Calculations on YSc2Cu3O6 (C2/m) with PBEsol (remark: doubtful: it relaxed to a cell whose proportions differ from the given one's by over 8%) yield an atomic volume of 13 Å³ per atom.

With PBEsol, we obtain for CsOsF6 (R-3) (+1.5% uniaxial strain along [1-100]) (remark: doubtful: two programs disagree under PBEsol) an atomic volume of 19 Å³ per atom.

With PET-MAD-S 1.6 (machine-learned potential), we obtain for MgTiAuCu (F-43m) an atomic volume of 16 Å³ per atom.

Calculations on VMo2W3 (P4/mmm) with r2SCAN yield an atomic volume of 15 Å³ per atom.

With HSE06, we obtain for Ag4CaP2 (R-3m) an atomic volume of 19 Å³ per atom.

With r2SCAN, we obtain for brookite TiO2 (Pbca) (-1.6% uniaxial strain along [001]) an atomic volume of 11 Å³ per atom. In experiments on unstrained TiO2 (Pbca), the volume is 10.72 Å³/atom (diffraction).

With rev-vdW-DF2, we obtain for Hg5SSeTe3 (R3m) an atomic volume of 34 Å³ per atom.

Calculations on HfMo2C2N (P3m1) with PBEsol yield an atomic volume of 11 Å³ per atom.

With PBEsol, we obtain for RaPH (R3m) an atomic volume of 26 Å³ per atom.

Calculations on chalcopyrite CuBS2 (+0.75% biaxial strain in the (100) plane) with r2SCAN-L yield an atomic volume of 14 Å³ per atom.

Calculations on IrCu8 (I4/mmm) (-0.75% uniaxial strain along [110]) with r2SCAN yield an atomic volume of 12 Å³ per atom.

With r2SCAN, we obtain for SnPb2SiO8 (Immm) an atomic volume of 12 Å³ per atom.

With r2SCAN, we obtain for KTlGeCl6 (F-43m) an atomic volume of 26 Å³ per atom.

With MACE-MPA-0 (machine-learned potential), we obtain for BaPtAlSn2 (Imm2) an atomic volume of 26 Å³ per atom.

Calculations on NiPtAl2 (P4/mmm) (+1.6% uniaxial strain along [001]) with rVV10 yield an atomic volume of 14 Å³ per atom.

With PET-MAD-S 1.6 (machine-learned potential), we obtain for RbSnInBr2Cl4 (C2) (remark: doubtful: it relaxed to a cell whose proportions differ from the given one's by over 8%) an atomic volume of 35 Å³ per atom.